Task: estimate the perturbation theory (r²SCAN) result for monoclinic MgSiAsP in #9 (temperature: 600, bands: hse06, carriers: electrons, doping: 19).
Answer: electronic contribution to the dielectric constant as entered in AMSET 8.2

Task: estimate the r2SCAN result for the (116) surface of MgGeAs2 in I-42d.
Answer: surface energy 0.74 J m-2

Q: What does r2SCAN give for Pd3Te2 in Cmcm?
A: The ratio of the second-largest to the largest principal plasma energy is 0.95, the solar absorptance α_s (flat surface) is 35 %, the luminous transmittance in daylight (10 nm film) is 37 %, the Q_LSP (−ε′/ε″) at 633 nm is 0.84, the reflectance at 633 nm is 67 % and the polarization-dependent reflectance difference (633 nm) is 6 points.

Q: What does Eliashberg theory (on r²SCAN's linear response, with PBEsol's spin-orbit correction) give for rhombohedral HgPb4 in #166?
A: The intrinsic coherence length ξ_0 (r²SCAN, SOC-corrected where applicable) is 23 nm, the λ_ep⟨(ħω)²⟩ in r²SCAN, including any correction for spin–orbit coupling is 52 meV² and the logarithmic average phonon frequency ω_log is 2.7 meV.

Q: What does HSE06 give for cubic PtGeTe in #198?
A: The computed E_g (direct) is 0.87 eV and the computed E_g (with SOC) is 0.51 eV.

Q: What does r²SCAN+U give for Cu2ZnB2O6 in P21/c?
A: The maximum local magnetic moment is 0.71 μ_B, the spontaneous magnetization is 0.00 T and the energy of the lowest non-ferromagnetic order relative to the ferromagnetic state is -8 meV per magnetic atom.

Q: What does r2SCAN give for monoclinic InNb2O6 in #12?
A: The theoretical density is 5.41 g cm⁻³, the decomposition energy (negative if stable) is 109 meV atom⁻¹, the cohesive energy of the solid is 6.10 eV atom⁻¹ and the electronic DOS g(E_F) is 0.35 per eV per atom.

Q: What does r²SCAN+rVV10 give for rhombohedral magnesium orthotellurate in #148?
A: The volume per atom is 10.9 Å3/atom.

Q: What does r2SCAN give for trigonal SrPdTeO6 in #149?
A: The shear modulus μ is 48 GPa and the Young's modulus E is 126 GPa.

Task: estimate the isotropic Eliashberg theory in r²SCAN result for orthorhombic SrLa5In6 in #71.
Answer: r2SCAN superconducting transition temperature from isotropic Eliashberg theory including any spin-orbit correction 0.2 K

Task: estimate the r2SCAN result for the orthorhombic Zr6Tc5Au(100) surface in #71.
Answer: vacuum work function 4.23 eV

Q: What does Boltzmann equation in PET-OMat, on a structure that the potential relaxed and DFT didn't, with Al's mass set to 69.7 give for TbAl3B4O12 in R32 (temperature: 300, mass of: Al, mass: 69.7)?
A: The relative coherence contribution to the lattice thermal conductivity at 300 K (BTE, machine-learned potential, mass of one element modified) is 6.06 %, the four-phonon scattering fraction for heat-carrying phonons at 300 K (BTE, MLIP, one element's mass changed) is 4.9 %, the mean free path above which phonons carry half of the heat at 300 K (Boltzmann transport equation, machine-learned potential, altered mass for one element) is 19.1 nm, the lattice thermal conductivity along the a axis at 300 K from the Boltzmann transport equation using a machine learning interatomic potential, with the mass of one element altered is 7.02 W/m·K, the b-axis lattice thermal conductivity κ_lat at 300 K with mass substitution on one element (machine-learned interatomic potential, phonon BTE) is 7.02 W/m·K and the κ_lat,c (300 K, BTE, ML potential, mass substitution on one element) is 8.43 W/m·K.

Q: What does G₀W₀@PBEsol give for alpha-MnAs in P63/mmc?
A: The G0W0/PBEsol hot-electron lifetime at 2 eV is 2.2 fs, the inelastic mean free path λ for electrons at 2 eV from one-shot GW with a PBEsol starting point is 0.9 nm, the inelastic mean free path λ for electrons at 5 eV from one-shot GW with a PBEsol starting point is 1.5 nm, the G0W0/PBEsol hot-hole lifetime at 2 eV is 4.8 fs, the hole inelastic mean free path at 2 eV (G0W0 on top of PBEsol) is 1.1 nm and the majority-to-minority electron IMFP ratio λ↑/λ↓ at 2 eV from G₀W₀ with a PBEsol starting point is 4.4.

Task: estimate the HSE06 result for tetragonal barium bismuth tantalate in #139.
Answer: computed E_g (direct) 3.77 eV and theoretical density 9.20 g cm⁻³

Task: estimate the r²SCAN+rVV10 result for the triclinic Ba4Ge2Te5Se3(100) surface in #1.
Answer: surface energy 0.39 J m-2

Q: What does Boltzmann equation in PET-OMat, on a structure that the potential relaxed and DFT didn't give for IrVO5 in C2/c (temperature: 300) (remark: without scattering by electrons or spins)?
A: The orientationally averaged κ_ph at T = 300 K from the BTE with MLIP force constants is 7.56 W/m·K, the highest principal lattice thermal conductivity at 300 K from the Peierls–Boltzmann equation with a machine-learned force field is 9.51 W/m·K, the min. principal κ_L (300 K, BTE, MLIP) is 4.21 W/m·K, the MLIP-based Boltzmann-transport lattice thermal conductivity anisotropy (highest/lowest direction) at 300 K is 2.26, the MLIP-BTE average κ_lat at 300 K with no isotope scattering is 7.57 W/m·K and the κ_lat (a axis, 300 K, MLIP-BTE) is 9.05 W/m·K.

Q: What does r²SCAN+rVV10 give for tetragonal strontium molybdate?
A: The formation enthalpy is -2.82 eV atom⁻¹.
In experiments on it, the formation enthalpy is -1549 kJ/mol (298 K, Kubaschewski's thermochemical tables).

Task: estimate the r2SCAN result for tetragonal MgInGaTe4 in #82.
Answer: theoretical density 5.00 g cm⁻³, decomposition energy (negative if stable) 10 meV atom⁻¹ and cohesive energy of the solid 2.90 eV atom⁻¹

Q: What does r2SCAN give for YPd5As in P4/mmm?
A: The λ_ep⟨(ħω)²⟩ in r²SCAN, including any correction for spin–orbit coupling is 56 meV² and the logarithmic moment ω_log of the Eliashberg spectral function at the r2SCAN level, after any spin-orbit correction is 13.1 meV.

Task: estimate the r2SCAN result for tetragonal BaY2ZnO5 in #140.
Answer: ε(0) 24.5
In the lab, BaY2ZnO5 (Pnma) shows a static permittivity of 15.4 (ceramic, microwave frequency).

Q: What does r²SCAN+rVV10 give for orthorhombic Hf3SiC in #63?
A: The volume per atom is 16.3 Å3/atom.

Q: What does HSE06 give for monoclinic Ca2HoMoO6 in #14 (remark: 4f levels left out)?
A: The computed E_g (direct) is 1.61 eV.

Task: estimate the r2SCAN result for Ca4In2N in I41/amd.
Answer: volume per atom 24.9 Å3/atom

Task: estimate the r²SCAN+rVV10 result for urea phase I (CH4ON2).
Answer: volume per atom 8.7 Å3/atom
Experimentally, CH4ON2 (P-421m) has a volume of 9.23 Å³/atom (81 K, diffraction).